DFT-HSE06 gives BaCa2GaO4F (space group I4/mcm) a cell volume per atom of 13.7 Å^3/atom.
DFT-HSE06 predicts that intermetallic AgZnBi (space group C2/m) (-1.2% biaxial strain in the (010) plane) has a cell volume per atom of 22.6 Å^3/atom.
MACE-MPA-0 (machine-learned potential) predicts that intermetallic Hf2VIn (space group P4/mmm) (-0.5% biaxial strain in the (001) plane) has a cell volume per atom of 19.7 Å^3/atom.
MACE-MPA-0 (machine-learned potential) gives Na2YAsO4 (space group P2/m) a cell volume per atom of 13.5 Å^3/atom.
HSE06+D3 gives C8H20Cu2I2N4S4 (space group P-1) (at 2 GPa) a cell volume per atom of 11.1 Å^3/atom. As measured, C8H20Cu2I2N4S4 (P-1) at ambient pressure has a volume of 12.75 Å³/atom (296 K, diffraction).
DFT-HSE06 predicts that intermetallic Mo5Ru3Ni2 (space group Cm) (at 10 GPa) has a cell volume per atom of 13.3 Å^3/atom.
BLYP gives titanium(IV) carbide (space group P6_3/mmc) (at 6 GPa) a cell volume per atom of 10.8 Å^3/atom. Measurements on TiC (Fm-3m) at ambient pressure find a volume of 10.13 Å³/atom (diffraction).
Stillinger-Weber (force field) gives Cd3Hg3TeS3Se2 (space group Cm) a cell volume per atom of 27.2 Å^3/atom.
r²SCAN+rVV10 gives MoW2S4Se2 (space group P-3m1) a cell volume per atom of 18.9 Å^3/atom.
TPSS gives the tantalum germanide TaGe (space group Fm-3m) a cell volume per atom of 17.9 Å^3/atom.
SevenNet-l3i5 (machine-learned potential) predicts that TiPdAu (space group I4mm) has a cell volume per atom of 16.4 Å^3/atom.
PET-OMAD-S (machine-learned potential) predicts that BiSbSeTe2 (space group C2) has a cell volume per atom of 30.2 Å^3/atom.